Computed values

DFT-PBE predicts that MgGa2SiO6 (P-6m2) (at 1.5 GPa) has a unit cell dimension a of 3.181 Å, a lattice parameter c of 11.77 Å, a theoretical density of 4.635 g/cm3, an average nearest-neighbour interatomic distance of 1.832 Å, a minimum distance from Ga to its nearest neighbors of 1.942 Å and a longest Ga–neighbour distance in the first coordination sphere of 1.942 Å.

PBE+U predicts that ErEu2Si4 (Cmcm) has a unit cell dimension a of 4.202 Å, a b lattice parameter of 10.94 Å and a lattice parameter c of 13.50 Å.

DFT (r2SCAN) predicts that Pt2Al3 (P-3m1, No. 164) (P = 8 GPa) has a unit cell dimension a of 4.144 Å, a lattice parameter c of 5.130 Å, a theoretical density of 10.26 g/cm3, an average nearest-neighbour interatomic distance of 2.477 Å, a minimum distance from Pt to its nearest neighbors of 2.461 Å and a longest Pt–neighbour distance in the first coordination sphere of 2.939 Å. When Pt2Al3 (Ni2Al3 type, P-3m1) at ambient pressure is measured, a = 4.208, c = 5.172 Å. When Pt2Al3 (phase not stated) at ambient pressure is measured, the density is 9.862 g/cm³ (phase stable below 1794 K, X-ray).

DFT-PBE gives Pb6S3SeTe2 (C2/m) (+0.5% biaxial strain in the (100) plane) a unit cell dimension a of 14.58 Å, a b lattice parameter of 4.424 Å, a lattice parameter c of 12.53 Å, a theoretical density of 7.617 g/cm3, an average nearest-neighbour interatomic distance of 3.059 Å and a minimum distance from Se to its nearest neighbors of 3.136 Å.

DFT-PBE predicts that Na2WO4 (Fd-3m) (at 20 GPa) has a unit cell dimension a of 8.605 Å, a theoretical density of 6.125 g/cm3, an average nearest-neighbour interatomic distance of 1.900 Å, a minimum distance from Na to its nearest neighbors of 2.200 Å, a longest Na–neighbour distance in the first coordination sphere of 2.200 Å and a relative volume variation of -19.48 %. Measurements on Na2WO4 (spinel, Fd-3m) at ambient pressure find a = 9.13 Å (298 K).

DFT-PBEsol predicts that NbTi2MoN4 (P4/mmm, No. 123) (P = 8 GPa) has a unit cell dimension a of 3.004 Å, a lattice parameter c of 8.469 Å, a theoretical density of 7.402 g/cm3, an average nearest-neighbour interatomic distance of 2.100 Å, a minimum distance from Ti to its nearest neighbors of 2.072 Å and a longest Ti–neighbour distance in the first coordination sphere of 2.163 Å.

DFT-PBEsol predicts that Ca3SiS (P3m1, No. 156) (P = 2 GPa) has a unit cell dimension a of 4.528 Å, a lattice parameter c of 7.159 Å, a theoretical density of 2.357 g/cm3, an average nearest-neighbour interatomic distance of 2.853 Å and an average Ca-site bond length (first coordination sphere) of 3.134 Å.

PBE+U predicts that CsKCr2F8 (P4/nmm, No. 129) has a unit cell dimension a of 7.735 Å and a lattice parameter c of 6.456 Å.

DFT-PBE predicts that CuPt-ordered In2AsSb (R3m) has a unit cell dimension a of 4.537 Å, a lattice parameter c of 22.23 Å, a theoretical density of 5.359 g/cm3, an average nearest-neighbour interatomic distance of 2.730 Å, a minimum distance from Sb to its nearest neighbors of 2.820 Å and a longest Sb–neighbour distance in the first coordination sphere of 2.872 Å.

DFT-PBEsol predicts that RbKCu2O4 (Amm2, No. 38) (under biaxial strain of -1.6% in the (001) plane) has a unit cell dimension a of 5.341 Å, a b lattice parameter of 4.602 Å, a lattice parameter c of 11.74 Å, a theoretical density of 3.632 g/cm3, an average nearest-neighbour interatomic distance of 2.041 Å and a minimum distance from Rb to its nearest neighbors of 2.728 Å.

PBE+D3(BJ) predicts that P (Cmce, No. 64) has a unit cell dimension a of 3.327 Å, a b lattice parameter of 10.18 Å, a lattice parameter c of 4.164 Å, a theoretical density of 2.917 g/cm3, an average nearest-neighbour interatomic distance of 2.231 Å and a minimum distance from P to its nearest neighbors of 2.231 Å. In experiments on P (Cmce), a = 3.313, b = 4.374, c = 10.47 Å (orthorhombic black phosphorus, on the paper's own axes) and the density is 2.69 g/cm³ (A17, 293 K).

DFT-PBE predicts that LuFe9Ge2 (I41/amd, No. 141) has a unit cell dimension a of 10.06 Å and a lattice parameter c of 6.286 Å.

PBE+D3(BJ) predicts that Bi2Sb2Se3Te3 (R3m, No. 160) (uniaxial [1-100] strain of +2%) has a unit cell dimension a of 4.265 Å, a lattice parameter c of 57.78 Å, a theoretical density of 7.101 g/cm3, an average nearest-neighbour interatomic distance of 2.985 Å, a minimum distance from Sb to its nearest neighbors of 2.983 Å and a longest Sb–neighbour distance in the first coordination sphere of 3.035 Å.

DFT-PBEsol predicts that Ta3CN2 (Amm2, No. 38) (uniaxial [100] strain of +0.8%) has a unit cell dimension a of 2.936 Å, a b lattice parameter of 9.140 Å, a lattice parameter c of 5.161 Å, a theoretical density of 13.98 g/cm3, an average nearest-neighbour interatomic distance of 2.088 Å and a minimum distance from Ta to its nearest neighbors of 2.035 Å.

rev-vdW-DF2 gives Ge2SSe (Pmn21, No. 31) (uniaxial [100] strain of -1.5%) a unit cell dimension a of 3.735 Å, a b lattice parameter of 10.82 Å, a lattice parameter c of 4.413 Å, a theoretical density of 4.770 g/cm3, an average nearest-neighbour interatomic distance of 2.510 Å and a minimum distance from S to its nearest neighbors of 2.450 Å.

PBE+U gives RbCo2Ta3O10 (P4/mmm, No. 123) a unit cell dimension a of 3.948 Å and a lattice parameter c of 15.04 Å.

rVV10 predicts that Sc2Ge2Te5 (P-3m1, No. 164) (under biaxial strain of -1% in the (0001) plane) has a unit cell dimension a of 4.192 Å, a lattice parameter c of 17.38 Å, a theoretical density of 5.482 g/cm3, an average nearest-neighbour interatomic distance of 2.947 Å, a minimum distance from Ge to its nearest neighbors of 3.004 Å and a longest Ge–neighbour distance in the first coordination sphere of 3.032 Å.

DFT (r2SCAN) predicts that rutile FeF2 (P42/mnm, No. 136) has a unit cell dimension a of 4.647 Å, a lattice parameter c of 3.330 Å, a theoretical density of 4.333 g/cm3, a minimum distance from Fe to its nearest neighbors of 1.976 Å and a longest Fe–neighbour distance in the first coordination sphere of 2.119 Å. Experiment gives it a = 4.679, c = 3.304 Å (rutile) and a density of 4.28 g/cm³ (rutile).

DFT-PBEsol gives 6H-ZnS (under biaxial strain of -1.6% in the (0001) plane) a unit cell dimension a of 3.727 Å, a lattice parameter c of 18.78 Å, a theoretical density of 4.298 g/cm3, an average nearest-neighbour interatomic distance of 2.301 Å, a minimum distance from Zn to its nearest neighbors of 2.301 Å and a longest Zn–neighbour distance in the first coordination sphere of 2.316 Å. Experiment gives unstrained ZnS (6H, P63mc) a = 3.824 Å and a density of 4.099 g/cm³.

DFT-PBE gives ε-FeSi (P213, No. 198) (under biaxial strain of +1% in the (111) plane) a unit cell dimension a of 4.466 Å, a theoretical density of 6.258 g/cm3, an average nearest-neighbour interatomic distance of 2.280 Å, a minimum distance from Si to its nearest neighbors of 2.264 Å, a longest Si–neighbour distance in the first coordination sphere of 2.788 Å and a strain along the (111) plane normal of -0.516 %. When unstrained FeSi (B20 cubic chiral, P213) is measured, a = 4.486 Å (single crystal, 300 K, single-crystal X-ray diffraction). When unstrained FeSi (cubic, P213) is measured, the density is 6.1 g/cm³ (298 K).

PBE+U gives EuBF4Cl (Pmn21, No. 31) a unit cell dimension a of 5.164 Å, a b lattice parameter of 9.034 Å and a lattice parameter c of 4.595 Å.

DFT-PBE predicts that GeSiO4 (Cmmm, No. 65) (P = 2 GPa) has a unit cell dimension a of 6.105 Å, a b lattice parameter of 6.178 Å, a lattice parameter c of 2.797 Å, a theoretical density of 5.185 g/cm3, an average nearest-neighbour interatomic distance of 1.819 Å and a minimum distance from Si to its nearest neighbors of 1.807 Å.

DFT (r2SCAN) gives wurtzite CdSe (P63mc) a unit cell dimension a of 4.343 Å, a lattice parameter c of 7.084 Å, a theoretical density of 5.493 g/cm3 and an average nearest-neighbour interatomic distance of 2.657 Å. In the lab, it shows a = 6.05 Å and a density of 5.66 g/cm³ (cadmoselite, wurtzite type, X-ray density).

DFT-PBE gives MgZn5O6 (Cm, No. 8) (uniaxial [100] strain of -2.4%) a unit cell dimension a of 16.63 Å, a b lattice parameter of 3.323 Å, a lattice parameter c of 5.302 Å, a theoretical density of 5.070 g/cm3, an average nearest-neighbour interatomic distance of 1.989 Å and a minimum distance from Mg to its nearest neighbors of 1.976 Å.

DFT-PBEsol predicts that NaLi2F3 (P21/m) (remark: doubtful) has a unit cell dimension a of 5.355 Å.

DFT-PBE gives Y3Co8Sn4 (P63mc, No. 186) a unit cell dimension a of 8.909 Å and a lattice parameter c of 7.443 Å.

DFT (r2SCAN) gives rock-salt SrS (Fm-3m) (at 1.5 GPa) a unit cell dimension a of 5.992 Å, a theoretical density of 3.694 g/cm3, an average nearest-neighbour interatomic distance of 2.996 Å, a minimum distance from Sr to its nearest neighbors of 2.996 Å, a longest Sr–neighbour distance in the first coordination sphere of 2.996 Å and a relative volume variation of -2.662 %. In the lab, SrS (Fm-3m) at ambient pressure shows a = 6.02 Å (298 K) and a density of 3.643 g/cm³.

PBE+U predicts that SrV2Si2O8 (P-3, No. 147) has a unit cell dimension a of 5.382 Å and a lattice parameter c of 7.953 Å.

DFT-PBEsol predicts that Si3Ge5 (P-43m) has a unit cell dimension a of 5.588 Å, a theoretical density of 4.259 g/cm3 and an average nearest-neighbour interatomic distance of 2.415 Å.

DFT-PBEsol predicts that TiNbAlC (P-6m2, No. 187) (uniaxial [0001] strain of +2%) has a unit cell dimension a of 3.039 Å, a lattice parameter c of 14.07 Å, a theoretical density of 5.303 g/cm3, an average nearest-neighbour interatomic distance of 2.314 Å, a minimum distance from Al to its nearest neighbors of 2.896 Å and a longest Al–neighbour distance in the first coordination sphere of 3.039 Å.

DFT-PBEsol gives TaNbN2 (P-6, No. 174) (under biaxial strain of +1.5% in the (0001) plane) a unit cell dimension a of 5.261 Å, a lattice parameter c of 5.745 Å, a theoretical density of 10.92 g/cm3, an average nearest-neighbour interatomic distance of 2.090 Å, a minimum distance from N to its nearest neighbors of 2.050 Å and a longest N–neighbour distance in the first coordination sphere of 2.176 Å.

DFT-PBEsol gives CsRbAg4I6 (Amm2, No. 38) (uniaxial [010] strain of +2.4%) a unit cell dimension a of 5.766 Å, a b lattice parameter of 11.47 Å, a lattice parameter c of 13.84 Å, a theoretical density of 5.120 g/cm3, an average nearest-neighbour interatomic distance of 2.973 Å and a minimum distance from I to its nearest neighbors of 2.774 Å.